Compound	Symmetry	Case	measured	Theory	Remark	Result
BaGa4O7	Pmn2_1	-	-	HSE06	-	calculated band-gap energy 4.65 eV
TiNi4Al5	P4/mmm	-	-	r2SCAN	-	E_form -0.65 eV atom⁻¹
K2TaNbO6	P4/mmm	-	-	MACE-MPA-0 (machine-learned potential)	-	E_form -2.70 eV atom⁻¹
Pb3S2Te	P6_3mc	-	-	PBEsol	doubtful: the cell is unstable against strain in DFT	stiffness matrix element C11 36.96 GPa; stiffness matrix element C12 39.66 GPa; stiffness matrix element C13 30.83 GPa; stiffness matrix element C33 31.43 GPa; stiffness matrix element C44 4.94 GPa
In6WO12	R-3	(11-20) in-plane biaxial strain of -0.75%	unstrained In6WO12 (R-3): volume = 12.19 Å³/atom (diffraction)	PBEsol	-	volume 12.3 Å^3/atom
TiSiC2	P63mc	-	-	HSE06	-	calculated lowest direct bandgap 1.886 eV
Co2Al3	I4/mmm	-	-	r2SCAN	-	density of states within about 0.2 eV of the Fermi energy 0.268 states/eV per atom; spin polarization near the Fermi level 55.12 %; maximum local spin moment 0.741 μ_B
Li4SrAs2	R-3m	-	-	PET-MAD-S 1.6 (machine-learned potential)	-	lowest zone-center optical phonon frequency (negative if imaginary) 90.83 cm⁻¹